Simulation summary

compound; symmetry; case; method; remark; result; experiment
tetragonal U2FeSi; I4/mcm; -; r2SCAN; -; "D_calc 12.58 g/cc; energy above the convex hull of competing phases 69 meV atom⁻¹; cohesive energy 5.27 eV/atom; total density of states (TDOS) at EF 1.22 per eV per atom"; -
orthorhombic BaSrSbH; Cmcm; -; HSE06; -; formation energy per atom -0.9 eV/atom; -
orthorhombic CeMgRe2B8; Amm2; -; r2SCAN; -; net spin moment 0.0 Bohr magnetons per atom; -
LiBa4Sb3O12; Im-3m; -; r2SCAN; -; formation energy per atom -2.4 eV/atom; -
orthorhombic Cs3Pr2Te5; Pmm2; -; PBE; -; V/N 45 Å³ per atom; -
cubic Y4Pt3Sb4; P-43m; -; PBE; -; "D_calc 8.52 g/cc; energy above the convex hull of competing phases 34 meV atom⁻¹; cohesive energy 5.19 eV/atom; total density of states (TDOS) at EF 0.124 per eV per atom"; -
rhombohedral CeMgPN; R-3m; -; HSE06; -; calculated minimum direct energy gap 1.75 eV; -
orthorhombic Sc2RhPtGe2; Pnma; -; r2SCAN; -; V/N 17 Å³ per atom; -
Ca3Al2Ge2; Immm; -; PBE; -; V/N 25 Å³ per atom; -
triclinic Ca2Y2Fe3O9; P1; -; r2SCAN; -; "D_calc 4.90 g/cc; energy above the convex hull of competing phases 106 meV atom⁻¹; cohesive energy 5.90 eV/atom"; -
triclinic NiFeV2O8; P1; -; r²SCAN+U; -; D_calc 4.19 g/cc; -
HgAu2O2; P41212; -; HSE06; -; calculated minimum direct energy gap 0.50 eV; -
YPtAs; P63mc; -; the RPA on formation and cohesion (on PBEsol's orbitals); from grey As; compound formation energy from RPA total energies -1.30 eV/atom; -
monoclinic Ba4BeHgAs4; C2/m; -; r²SCAN+rVV10; -; V/N 34 Å³ per atom; -
Bi2Mn3O9; P2/m; -; r²SCAN+U; -; D_calc 5.44 g/cc; -
K2SnBr6; Pnnm; -; r²SCAN+rVV10; -; "D_calc 3.44 g/cc; energy above the convex hull of competing phases 86 meV atom⁻¹; cohesive energy 2.85 eV/atom"; K2SnBr6 (phase not stated): density 3.78 g/cm³
rhombohedral indium(III) iodide; R-3; -; HSE06; -; calculated energy band gap 2.5 eV; band gap 2.01 eV (powder, diffuse reflectance)
orthorhombic EuAu; Cmcm; -; r2SCAN; -; "maximum on-site magnetic moment 6.88 μ_B; μ_0M_s 1.56 T; spin polarization ratio at the Fermi energy (absolute value) 27 %; magnetic energy difference ΔE = E_other − EFM (lowest-energy other order) 20 meV per magnetic atom"; -
triclinic (SO2)(SOF2); P-1; -; r²SCAN+D4; -; formation energy per atom -1.4 eV/atom; -
LiMn2PdN; P4/mmm; -; r2SCAN; -; V/N 12 Å³ per atom; -
tetragonal NaInSnSe4; I-4; -; HSE06; -; calculated minimum direct energy gap 2.47 eV; -
tetragonal Rb2LaNb2O7Cl; P4/mmm; -; r²SCAN+rVV10; -; "D_calc 4.77 g/cc; energy above the convex hull of competing phases 12 meV atom⁻¹; cohesive energy 6.13 eV/atom"; -
orthorhombic NaCa2Pt2; Immm; -; r2SCAN; -; calculated energy band gap 0.0 eV; -
tetragonal MgNiO2; P4/mmm; transition: Néel; PBE force theorem, mean field; -; mean-field T_N from force-theorem exchange parameters 879 K; -
rhombohedral BaHgS2; R-3m; -; HSE06; -; calculated energy band gap 3.3 eV; -
monoclinic tin thiohypodiphosphate; Cc; -; HSE06; -; calculated energy band gap 2.8 eV; -
trigonal Ti3PdPt2Sn3; P3m1; -; r2SCAN; -; net spin moment 0.0 Bohr magnetons per atom; -
trigonal SrAlGeF; P3m1; -; r2SCAN; -; bulk modulus 59 GPa; -
CdFeF5; C2/c; -; r2SCAN; -; "D_calc 4.43 g/cc; energy above the convex hull of competing phases 34 meV atom⁻¹; cohesive energy 3.98 eV/atom"; -
tetragonal TaW2N3; P4/mmm; -; r2SCAN; -; "elastic shear modulus 216 GPa; Young's modulus of elasticity 537 GPa"; -
hexagonal LiErPtSn; P63mc; -; PBE; -; formation energy per atom -0.8 eV/atom; -
RaBa2Br6; P-62m; -; HSE06; -; calculated minimum direct energy gap 4.97 eV; -